Within SCAN+rVV10, SrCoNiP2 in C2, no. 5 is found to have a magnetic moment of 0.23 μB per atom.
Within DFT (r2SCAN), Hf2TiPd4P4 in Pm (-1.5% uniaxial strain along [001]) is found to have an elastic strain energy of 2.552 meV per atom and a uniaxial stress (+ tensile, − compressive) of -3.353 GPa.
Within HSE06+D3(BJ), C3H5F5NNb in Pna21, no. 33 is found to have a minimum optical phonon frequency ω_min at the Γ point (imaginary modes negative) of 10.28 cm-1.
In experiments on Sr2Cu2CoO2Se2 (I4/mmm), the volume is 16.72 Å³/atom (298 K, diffraction). Within DFT-PBEsol, Sr2Cu2CoO2Se2 in I4/mmm, no. 139 is found to have a cell volume per atom of 16.1 Å^3/atom.
Within r2SCAN+D3(BJ), SnReS3Se in C2/m, no. 12 is found to have an average Re-site bond length (6 nearest neighbors) of 2.434 angstrom.
Ca2RhO4 in I4/mmm, no. 139 was studied in hybrid DFT (HSE06), where its average DOS within approximately ±0.2 eV of the Fermi level equals 0.101 states/eV per atom, its spin polarisation near the Fermi level equals -100 % and its largest local spin magnetic moment μ_spin equals 0.620 μB.
MgCu2F12 in P-4m2, no. 115 (at a pressure of 2 GPa) was studied in MACE-MPA-0+D3(BJ) (machine-learned potential), where its cell volume per atom equals 13.2 Å^3/atom.
Within MS-PBEl, Fe3As in Pm-3n, no. 223 is found to have a cell volume per atom of 12.1 Å^3/atom.
ordered Ge0.75Si0.25 in P21/m, no. 11 (under biaxial strain of +2% in the (001) plane) was studied in Tersoff (force field), where its elastic strain energy equals 9.396 meV per atom and its mean in-plane normal stress in the tension-positive convention equals 3.349 GPa.
Within PET-OMat-S+D3(BJ) (machine-learned potential), BiTe2Cl4 in P-1, no. 2 is found to have a compression modulus of 10 GPa.
Within PET-OMat-S (machine-learned potential), HfCr3C2N2 in C2/m, no. 12 is found to have a compression modulus of 212 GPa.
Within r2SCANh, Sr4CrFeO6 in C2/m (+1.6% uniaxial strain along [001]) is found to have a calculated Eg of 1.48 eV.
Within DFT-PBEsol, SrIn2SnO6 in R-3 is found to have a single-crystal elastic constant C33 of 117.8 GPa, a single-crystal elastic constant C44 of 30.91 GPa, an isotropic Poisson ratio (VRH) of 0.278, a longitudinal wave speed cL in a polycrystal of 5.277 km/s, a transverse elastic wave velocity in the polycrystal of 2.925 km/s and an elastic Debye temperature θD of 388.6 K.
ZrNbNi12Sb2 in I4/mmm, no. 139 was studied in vdW-DF-cx, where its calculated Eg equals 0.00 eV.
Within DFT (r2SCAN), Sn4B2TeSe in P-6m2, no. 187 is found to have an average DOS within approximately ±0.2 eV of the Fermi level of 0.318 states/eV per atom.
Within DFT (LDA), Cu2CdGeTe4 in P1, no. 1 is found to have a calculated Eg of 0.00 eV.